{"formula": "HfBe4N4", "sg": "No. 87", "xc": "r2SCAN", "shear modulus [GPa]": 148, "Young's modulus [GPa]": 368}
{"formula": "Ru2Te2SeS", "sg": "P21", "xc": "optB86b-vdW", "volume [Å³ per atom]": 19.3}
{"formula": "SnPt2Zn2O8", "sg": "No. 58", "xc": "r2SCAN", "density [g/cm³]": 8.68, "energy above competing phases [meV/atom]": 35, "cohesive energy [eV/atom]": 4.30}
{"formula": "CrCuS2", "sg": "No. 160", "xc": "HSE06", "calculated least direct gap [eV]": 2.24, "experimental value": "CrCuS2 (R3m): smallest direct gap 1.21 eV (nanostructure, UV-vis-NIR absorption)"}
{"formula": "Sn5PbO12", "sg": "No. 65", "xc": "r2SCAN+rVV10", "volume [Å³ per atom]": 12.3}
{"formula": "PbFCl-type LaSF", "xc": "Boltzmann equation in the hybrid HSE06", "share of the lattice thermal conductivity that is tunnelling between modes at 300 K by the Boltzmann equation in HSE06 [%]": 4.24, "ratio of the best direction's lattice thermal conductivity to the worst's at 300 K by the Boltzmann equation in HSE06": 1.06, "lattice thermal conductivity in its worst direction at 300 K by the Boltzmann equation in HSE06 [W/(m K)]": 3.94, "mean width of the phonons, as a share of their frequency, in HSE06 at 300 K [%]": 2.4, "mean lattice thermal conductivity at 300 K by the Boltzmann equation in HSE06 [W/(m K)]": 4.11}
{"formula": "AlCoSi", "sg": "No. 216", "xc": "r2SCAN", "formation energy [eV per atom]": -0.33}
{"formula": "Rb16HgZn4P8", "sg": "R-3m", "xc": "HSE06", "calculated band gap with spin-orbit coupling [eV]": 1.56, "density [g/cm³]": 3.13, "energy above competing phases [meV/atom]": 17}
{"formula": "Be2MgO3", "sg": "No. 62", "xc": "HSE06", "calculated least direct gap [eV]": 7.25, "density [g/cm³]": 2.95, "energy above competing phases [meV/atom]": 63}
{"formula": "Be2Ti3Ge2", "sg": "No. 71", "xc": "r2SCAN", "shear modulus [GPa]": 90, "Young's modulus [GPa]": 222}
{"formula": "Re2CaO8", "sg": "No. 147", "xc": "r2SCAN", "density [g/cm³]": 4.95, "energy above competing phases [meV/atom]": -162, "cohesive energy [eV/atom]": 5.80, "experimental value": "Re2CaO8 (phase not stated): density 4.94 g/cm³"}
{"formula": "GaHSe", "sg": "No. 131", "xc": "r2SCAN", "net magnetic moment [μB per atom]": 0.00}
{"formula": "BaAu2S2", "sg": "I41/amd", "case": "temperature: 300", "xc": "r2SCAN+rVV10", "lattice thermal conductivity along c at 300 K by the Boltzmann equation in r2SCAN [W/(m K)]": 0.98}
{"formula": "Al7MgCu24S32", "sg": "No. 215", "case": "wavelength: 555, thickness: 200", "xc": "r2SCAN", "least plasma energy over polarisations [eV]": 2.77, "ratio of the second-greatest to the greatest of the three principal plasma energies": 1, "plasmonic quality −ε1/ε2 at 555 nm": 0.00, "width of the hyperbolic range of photon energy [eV]": 0.00, "contrast of the reflectance between polarisations at 555 nm [points]": 0}
{"formula": "Ac2SrSi2O8", "sg": "No. 166", "xc": "r2SCAN+rVV10", "density [g/cm³]": 6.88, "energy above competing phases [meV/atom]": 35}
{"formula": "VFe2Ge", "sg": "No. 225", "xc": "r2SCAN", "formation energy [eV per atom]": -0.14}
{"formula": "Gd2Fe3Ni7", "sg": "C2/m", "case": "(001) surface", "xc": "r2SCAN", "surface energy [J/m²]": 1.93}
{"formula": "Ga5Fe2Ge", "sg": "No. 2", "xc": "r2SCAN", "formation energy [eV per atom]": 0.11}
{"formula": "beta-B2O3", "sg": "No. 36", "xc": "r2SCAN", "mean linear thermal expansion at 300 K in the full quasi-harmonic approximation by r2SCAN [10⁻⁶/K]": 3.7, "share of the positive part of the expansion at 300 K that modes with a negative Grüneisen parameter cancel, by r2SCAN [%]": 0.00, "experimental value": "B2O3 (amorphous): linear thermal expansion coefficient 14.4 10⁻⁶/K"}
{"formula": "InZnOF3", "sg": "No. 38", "xc": "G0W0@r2SCAN", "calculated band gap by G0W0, as the ionisation rates use it [eV]": 4.94, "holes' onset of fast impact ionisation by G0W0 [eV]": 11.9, "lifetime of electrons 15 eV above the conduction bottom by G0W0 [fs]": 6.74}
{"formula": "Bi2SeS2", "sg": "No. 160", "xc": "r2SCAN", "calculated least direct gap [eV]": 1.05}
{"formula": "Fe5CoB2", "sg": "Amm2", "case": "(113) surface", "xc": "r2SCAN", "surface energy [J/m²]": 2.67}
{"formula": "Li2Cd3SiTe3S3", "sg": "P1", "xc": "r2SCAN", "net magnetic moment [μB per atom]": 0.00}
{"formula": "FeMo8Ta", "sg": "No. 99", "xc": "r2SCAN", "remark": "the magnetic order is undecided", "net magnetic moment [μB per atom]": 0.23}